Computed values

compound	space group	case	observed	functional	remark	result
tetragonal NaMgAs	P4/nmm	under biaxial strain of -0.75% in the (001) plane	-	GW (G₀W₀@PBE)	-	computed smallest direct gap 1.724 eV
orthorhombic ordered Ge0.25Si0.75O2	Immm	under biaxial strain of -0.75% in the (001) plane	-	HSE06@PBE	-	computed band gap 6.03 eV
zinc-blende AlAs	-	+2.4% [001] uniaxial strain, lateral dimensions fixed	-	SCAN	-	hole mass (harmonic mean over directions) 0.261 m_e; energy relative to the unstrained cell 4.829 meV/atom; uniaxial stress, positive in tension 2.761 GPa
corundum-type In2O3	-	-	volume = 12.61 Å³/atom (diffraction)	PBE	-	volume 13.2 Å³ per atom
α′-Ag3In	Pm-3m	+3% uniaxial strain along [001]	unstrained Ag3In (Pm-3m): volume = 17.79 Å³/atom (diffraction)	r2SCAN	doubtful: the k-mesh, or the interpolation on it, may be too coarse	volume 18.4 Å³ per atom
rhombohedral Ga5InN6	R3	-	-	PBE	-	mean electron effective mass 0.14 electron masses
orthorhombic InB2P3	Imm2	-	-	MACE-MPA-0 (machine-learned potential)	-	lowest optical phonon at the zone centre (negative if imaginary) 96.94 cm⁻¹
YScAl2As4	R-3m	-	-	PET-OMAD-S (machine-learned potential)	-	volume 19.9 Å³ per atom
tetragonal RuCuAl2	P4/mmm	under biaxial strain of -3% in the (100) plane	-	PET-OMat-S (machine-learned potential)	without LO-TO splitting	highest zone-center phonon frequency 447 cm⁻¹
trigonal GaAl4BN6	P3m1	-	-	HSE06	-	computed smallest direct gap 4.794 eV
trigonal HfSSe	P3m1	-	-	LDA	-	formation energy -1.52 eV per atom
rhombohedral SrTiO3	R3m	-	SrTiO3 (Pm-3m): shear modulus = 116.8 GPa, Young's modulus = 285 GPa	PBE	-	shear modulus (Hill average) 57.21 GPa; Young's modulus (Hill average) 149.6 GPa; elastic constant C11 267.5 GPa; elastic constant C12 86.95 GPa; elastic constant C13 56.96 GPa
tetragonal YNbO4	I-4m2	-	YNbO4 (M fergusonite (monoclinic), C2/c): highest zone-centre phonon = 815 cm⁻¹ (powder, Raman-active modes only, Raman spectroscopy)	PBEsol	without LO-TO splitting	highest zone-center phonon frequency 688 cm⁻¹
monoclinic ordered GeS0.5Se0.5	P21/m	+0.75% uniaxial deformation along [010]	unstrained GeS0.5Se0.5 (alloy, Pnma): band gap = 1.28 eV (optical absorption)	HSE06@PBE	doubtful: the step to a band edge, which was taken from another method's bands, may not hold here	computed band gap 1.40 eV
4H-SiC	-	+2.4% [1-100] uniaxial strain, lateral dimensions fixed	unstrained SiC (4H, P63mc): band gap = 3.26 eV (300 K)	GFN1-xTB (tight binding)	-	computed band gap 2.38 eV
MoSe2	-	2D form, biaxial strain ε_∥ = +1%	-	LDA	without LO-TO splitting	highest zone-center phonon frequency 358 cm⁻¹
tetragonal YSc2GaN4	P4/mmm	-	-	PBE	-	hole mass (harmonic mean over directions) 0.341 m_e; shear modulus (Hill average) 119.3 GPa; Young's modulus (Hill average) 291.7 GPa; elastic constant C11 331.9 GPa; elastic constant C12 53.42 GPa
GaInAl2N4	P4/mmm	at 8 GPa	-	PBEsol	-	lattice constant a 3.007 Å; lattice constant c 8.435 Å; density 6.414 g/cm³; mean distance to the nearest neighbour 2.022 Å; shortest distance from N to its first shell of neighbours 1.987 Å; longest distance from N to its first shell of neighbours 2.230 Å
WMoN2	P-3m1	-2% biaxial strain in the (0001) plane	-	PET-OMat-S (machine-learned potential)	-	volume 9.8 Å³ per atom
trigonal CoAgNi	P3m1	-1.5% uniaxial deformation along [0001]	-	PBEsol	doubtful	volume 12.6 Å³ per atom
K2Ag2SeTe	P4mm	+2.4% uniaxial strain along [001], other dimensions held	-	PET-OMat-S+D3(BJ) (machine-learned potential)	-	lowest optical phonon at the zone centre (negative if imaginary) 33.92 cm⁻¹
GaS	-	2D form	-	PBEsol	doubtful	mean distance to the nearest neighbour 2.327 Å; mean distance from the S site to its 3 nearest neighbours 2.327 Å
W3MoSe6Te2	Pm	-	-	HSEsol	-	computed band gap 1.29 eV
cubic Sr2SnTiO6	Fm-3m	-	-	PET-OMAD-S+D3(BJ) (machine-learned potential)	-	volume 12.3 Å³ per atom
w-BN	-	under biaxial strain of +1.5% in the (10-10) plane	unstrained BN (F-43m): electronic permittivity = 4.5; unstrained BN (cubic (zincblende), F-43m): refractive index = 2.117 (at 589 nm, 300 K)	PW91	-	mean electronic relative permittivity 4.622; long-wavelength refractive index (mean over directions) 2.150
triclinic Ba2Ni2VF12	P-1	-	-	PBE+U	-	net magnetic moment 0.18 μB per atom
hexagonal RhCu	P-6m2	-	-	AM05	doubtful	spin polarisation near the Fermi level -5.26 %
orthorhombic In3GaP3Bi	Pmm2	-	-	PET-MAD-S 1.6 (machine-learned potential)	-	shear modulus (Hill average) 29.00 GPa; Young's modulus (Hill average) 74.47 GPa
trigonal TiSi3C4	P3m1	-	-	LDA	-	mean electron effective mass 0.42 electron masses
rhombohedral Co2Ni2Cu	R3m	-	-	PET-OMat-S (machine-learned potential)	-	lowest optical phonon at the zone centre (negative if imaginary) 81.65 cm⁻¹
monoclinic AlInGa4As6	Cm	under biaxial strain of +2.4% in the (001) plane	-	MACE-MPA-0 (machine-learned potential)	-	volume 25.5 Å³ per atom
orthorhombic ordered ZnS0.6Se0.2Te0.2	C2221	-	-	PBEsol	-	volume 21.4 Å³ per atom